{"formula": "defect chalcopyrite zinc gallium selenide", "xc": "DFT (LDA)", "lattice parameter along the a axis [angstrom]": 5.433, "lattice parameter c [angstrom]": 10.746, "expt.": "a = 5.496, c = 10.99 Å (defect chalcopyrite, 298 K, structure assignment uncertain)"}
{"formula": "Ca3Al2Si3O12", "sg": "Ia-3d", "xc": "r2SCAN+D4", "theoretical energy band gap [eV]": 5.9}
{"formula": "InSb2Se4Br", "sg": "C2/m", "case": "at the r2SCAN+rVV10 geometry", "xc": "G0W0@HSE06", "theoretical energy band gap [eV]": 1.8, "expt.": "band gap = 1.35 eV (UV-vis diffuse reflectance)"}
{"formula": "cadmoindite (cadmium indium sulfide)", "case": "with r2SCAN cell and atomic positions", "xc": "r2SCAN with independent particles and HSE06's gap, at 589 nm", "refractive index": 2.66, "birefringence Δn": 0.000, "expt.": "refractive index = 2.55"}
{"formula": "NbBr5 (niobium pentabromide)", "sg": "P-1", "case": "at the r2SCAN+rVV10 geometry", "xc": "PBE0", "theoretical minimum direct band gap [eV]": 3.22}
{"formula": "Cs2ZnSn3Se8", "sg": "P2_12_12_1", "xc": "RPBE", "remark": "it relaxed far from the starting structure", "formation enthalpy [eV per atom]": -0.7}
{"formula": "Yb2CdS4", "sg": "Fd-3m", "xc": "rVV10", "average volume per atom [Å³/atom]": 25, "expt.": "volume = 24.24 Å³/atom (diffraction)"}
{"formula": "TlHgCl3", "sg": "Pnma", "xc": "DFT-PBE", "remark": "it relaxed far from the starting structure", "lattice parameter along the a axis [angstrom]": 10.090, "unit-cell edge length b [angstrom]": 4.536, "lattice parameter c [angstrom]": 14.309, "expt.": "a = 9.16, b = 4.355, c = 14.04 Å (powder X-ray diffraction, on the paper's own axes)"}